Computed values

| compound | symmetry | case | experiment | method | remark | result |
|---|---|---|---|---|---|---|
| ordered RbNa0.5Li0.5ZnO2 | Cm | - | - | DFT (PBEsol) | - | static dielectric constant ε0 11 |
| SrGa4O7 | C2/c | under uniaxial strain of -0.8% in the [001] direction | unstrained SrGa4O7 (C2/c): volume = 14.11 Å³/atom (diffraction) | r2SCAN+D4 | - | volume 14 Å^3/atom |
| ordered In0.25Ga0.5Al0.25As | I-42m | - | - | WC | - | calculated minimum direct energy gap 0.433 eV |
| ordered AgGe0.5Si0.5Se2 | Fmm2 | - | - | r2SCAN meta-GGA | - | lowest zone-center optical phonon frequency (negative if imaginary) 33.76 cm^-1 |
| ordered PbSi1.5Ge0.5C2 | I-4m2 | - | - | r2SCAN meta-GGA | - | D(E) averaged from about 0.2 eV below to about 0.2 eV above EF 0.075 states/eV per atom |
| Ag3TeF | R3 | - | - | PBEsol+D3 | doubtful: it relaxed to a cell whose proportions differ from the given one's by over 8% | volume 19 Å^3/atom |
| CoSF | P3m1 | - | - | rVV10 | - | lowest zone-center optical phonon frequency (negative if imaginary) 212.8 cm^-1 |
| ordered CeMnSi0.25Ge0.75 | I4mm | - | - | MACE-MPA-0 (machine-learned potential) | without LO-TO splitting | highest optical phonon frequency at Γ 297 cm^-1 |
| ordered KGa0.5Al0.5O2 | P2/m | - | - | DFT-LDA | - | formation energy per atom -2.4 eV atom⁻¹ |
| Rb2NaIrCl6 | Fm-3m | - | - | r2SCAN meta-GGA | - | unit-cell edge length a 10.14 Å; mass density 3.812 g cm⁻³; average nearest-neighbour interatomic distance 2.640 Å; average nearest-neighbor distance around Rb (CN = 12) 3.591 Å |
| Ag3AsO4 | R3c | constrained to the Ag3PO4 lattice | unstrained Ag3AsO4 (P-43n): band gap = 1.6 eV (powder) | r2SCAN meta-GGA | - | calculated band gap Eg 0.4 eV |
| BaPbBO3Br | P3 | - | - | optB88-vdW | - | volume 22 Å^3/atom |
| RbSnTe2F | P2_1/m | - | - | DFT (PBEsol) | - | bulk modulus 20 GPa |
| YZr2NbO8 | I-4 | constrained to the LaZr2NbO8 lattice | - | HSE06 hybrid DFT | - | average nearest-neighbour interatomic distance 2.009 Å; Y-site bond length averaged over the 8 nearest neighbours 2.386 Å |
| W | Pm-3n | -1.2% isotropic strain within the (110) plane | - | MACE-MPA-0 (machine-learned potential) | without LO-TO splitting | highest optical phonon frequency at Γ 201 cm^-1 |
| Hf2TiRu3Fe3Sn3 | Imm2 | - | - | DFT (PBEsol) | - | lowest zone-center optical phonon frequency (negative if imaginary) 111.9 cm^-1 |
| ScIrCo4 | F-43m | - | - | r2SCAN meta-GGA | - | lowest zone-center optical phonon frequency (negative if imaginary) 106.9 cm^-1 |
| Nb9Fe2Ru | C2/m | -1% biaxial strain in the (001) plane | - | optB88-vdW | - | D(E) averaged from about 0.4 eV below to about 0.4 eV above EF 0.832 states/eV per atom |
| Sr2Bi2O7 | Imma | under uniaxial strain of -0.8% in the [001] direction | - | rVV10 | - | calculated minimum direct energy gap 0.772 eV |
| Na2BeGeSe2S2 | C2 | - | - | HLE17 | - | harmonic average of the effective mass of holes over crystal directions 0.762 m_e |
| CaAgSi3 | I4mm | - | - | HSE06 hybrid DFT | - | formation energy per atom -0.1 eV atom⁻¹ |
| BeHg2Zn2Te5 | R3m | - | - | DFT (PBEsol) | - | formation energy per atom -0.2 eV atom⁻¹ |
| BeAg2GeS4 | I-4 | - | - | DFT-LDA | doubtful | harmonic average of the effective mass of holes over crystal directions 0.522 m_e |
| ordered LuW0.5Mo0.5 | P4mm | - | - | DFT (PBEsol) | - | volume 21 Å^3/atom |
| TiRhGa | P6_3/mmc | - | - | r2SCAN meta-GGA | - | formation energy per atom -0.8 eV atom⁻¹ |
| ordered Hg0.5Zn0.5Se0.75Te0.25 | P-4m2 | - | - | Stillinger-Weber (force field) | - | C44 22.04 GPa; Poisson's ratio νH in the Hill approximation 0.345; isotropic aggregate VP 3.412 km s⁻¹; polycrystalline shear wave velocity 1.659 km s⁻¹; Debye temperature (elastic) 186.2 K |
| AlTaO4 | P2/c | - | AlTaO4 (C2/m): volume = 11.73 Å³/atom (diffraction) | DFT (PBEsol) | - | volume 10 Å^3/atom |
| Cu2HgSiSe4 | I-42m | -3% isotropic strain within the (001) plane | - | HSE06 hybrid DFT | - | εzz (z normal to the (001) plane) 3.829 % |
| NbMo2Se2Te4 | P3m1 | -3% isotropic strain within the (0001) plane | - | r2SCAN+rVV10 | - | volume 24 Å^3/atom |
| Sc4Ga3N7 | Immm | on the lattice of Sc4In3N7 | - | HSE06 hybrid DFT | - | calculated band gap Eg 2.3 eV |
| HfSn3S3Se5 | P3m1 | - | - | SevenNet-0+D3(BJ) (machine-learned potential) | without LO-TO splitting | highest optical phonon frequency at Γ 292 cm^-1 |
| InSnSb | F-43m | - | - | r2SCAN meta-GGA | - | highest zone-center phonon frequency of the computed cell 98.29 cm^-1 |